First-principles data

* Cr4As2O9 [P321, #150]: r2SCAN+rVV10 largest atomic moment 2.34 μB, magnetisation 0.00 T, lead of parallel spins over the best other order -133 meV per magnetic atom
* MnAcO3 [Pm-3m, #221]: r²SCAN largest atomic moment 3.39 μB, magnetisation 0.75 T, size of the spin polarisation at Fermi level 100 %
* ZnBe4Mn [F-43m, #216]: r²SCAN largest atomic moment 3.29 μB, magnetisation 0.65 T, size of the spin polarisation at Fermi level 12 %, lead of parallel spins over the best other order 54.4 meV per magnetic atom
* Mn2Au [P6222]: r²SCAN largest atomic moment 4.04 μB, magnetisation 0.00 T, size of the spin polarisation at Fermi level 0.0 %, lead of parallel spins over the best other order -253 meV per magnetic atom; vs experimental value: Mn2Au (tetragonal I4/mmm): ordered moment 4 μB (for Mn, neutron powder diffraction)
* MoNa3F6 [Fm-3m, #225]: r2SCAN+U (remark: the magnetic order is undecided) largest atomic moment 1.71 μB, magnetisation 0.24 T, lead of parallel spins over the best other order 0.0 meV per magnetic atom
* MnVBr6 [R-3]: r2SCAN+U+rVV10 largest atomic moment 4.49 μB, magnetisation 0.34 T, size of the spin polarisation at Fermi level 100 %, lead of parallel spins over the best other order 8 meV per magnetic atom
* CoRaLi2O4 [I-42m, #121]: r2SCAN+U largest atomic moment 3.01 μB, magnetisation 0.53 T, lead of parallel spins over the best other order 10 meV per magnetic atom
* Fe2Sr2O5 [Ima2, #46]: r2SCAN+U largest atomic moment 3.89 μB, magnetisation 0.00 T, lead of parallel spins over the best other order -238.4 meV per magnetic atom; vs experimental value: Fe2Sr2O5 (Pnma): ordered moment 4.5 μB (for Fe, 77 K)